Computed values

With DFT-PBE, we obtain for Cl₆CrCsTi (#74) a highest magnetic moment on any atom of 3.28 Bohr magnetons, a μ0M of 0.22 T, a magnitude of the spin polarisation of the Fermi-level density of states of 100 % and an energy advantage of parallel spin alignment over the best alternative arrangement of 52.6 meV per magnetic atom. Calculations on I₄S₅Se₄V₄ (#129) with r²SCAN+rVV10 yield a highest magnetic moment on any atom of 1.32 Bohr magnetons, a μ0M of 0.00 T and an energy advantage of parallel spin alignment over the best alternative arrangement of -45 meV per magnetic atom. With DFT-PBE, we obtain for CrF₆Fe (#148) a highest magnetic moment on any atom of 3.83 Bohr magnetons, a μ0M of 0.22 T and an energy advantage of parallel spin alignment over the best alternative arrangement of -128.3 meV per magnetic atom. Calculations on AgF₆Pd₂Rb (#155) with DFT-r2SCAN yield a highest magnetic moment on any atom of 1.25 Bohr magnetons, a μ0M of 0.00 T and an energy advantage of parallel spin alignment over the best alternative arrangement of -278 meV per magnetic atom. With DFT-PBE, we obtain for CdNi₃O₆ (#146) a highest magnetic moment on any atom of 1.17 Bohr magnetons, a μ0M of 0.00 T and an energy advantage of parallel spin alignment over the best alternative arrangement of -12 meV per magnetic atom. With r²SCAN+U, we obtain for Ba₂O₁₁Sr₅V₂ (#139) a highest magnetic moment on any atom of 0.76 Bohr magnetons, a μ0M of 0.00 T and an energy advantage of parallel spin alignment over the best alternative arrangement of -68 meV per magnetic atom. Calculations on Mn₂P₂Sr (#164) with DFT-r2SCAN yield a highest magnetic moment on any atom of 3.88 Bohr magnetons, a μ0M of 0.00 T and an energy advantage of parallel spin alignment over the best alternative arrangement of -376 meV per magnetic atom. With DFT-r2SCAN, we obtain for Cu₂La₂O₅ (#15) a highest magnetic moment on any atom of 0.52 Bohr magnetons and a μ0M of 0.00 T. With DFT-r2SCAN, we obtain for NaMnF4 (P21/c) a highest magnetic moment on any atom of 3.19 Bohr magnetons, a μ0M of 0.00 T and an energy advantage of parallel spin alignment over the best alternative arrangement of -1.5 meV per magnetic atom. In the lab, it shows an ordered moment of 3.52 μB (for Mn, at a low temperature, by neutron diffraction, on a powder). With r²SCAN+rVV10, we obtain for manganese(III) hydroxide (Mn(OH)₃) (#9) a highest magnetic moment on any atom of 3.36 Bohr magnetons, a μ0M of 0.87 T, a magnitude of the spin polarisation of the Fermi-level density of states of 100 % and an energy advantage of parallel spin alignment over the best alternative arrangement of 13 meV per magnetic atom. With DFT-r2SCAN, we obtain for InNV₂ (#194) a highest magnetic moment on any atom of 1.08 Bohr magnetons, a μ0M of 0.00 T, a magnitude of the spin polarisation of the Fermi-level density of states of 0.0 % and an energy advantage of parallel spin alignment over the best alternative arrangement of -68 meV per magnetic atom. Calculations on rutile iron(II) fluoride (#136) with DFT-PBE yield a highest magnetic moment on any atom of 3.31 Bohr magnetons, a μ0M of 0.00 T and an energy advantage of parallel spin alignment over the best alternative arrangement of -49 meV per magnetic atom. Experiment gives it an ordered moment of 4.05 μB (rutile, powder, for Fe, neutron diffraction). Experiment gives FeF2 (amorphous) a saturation moment per atom of 1.3 μB (film, approximate; saturated at high field, below 21 K, magnetization).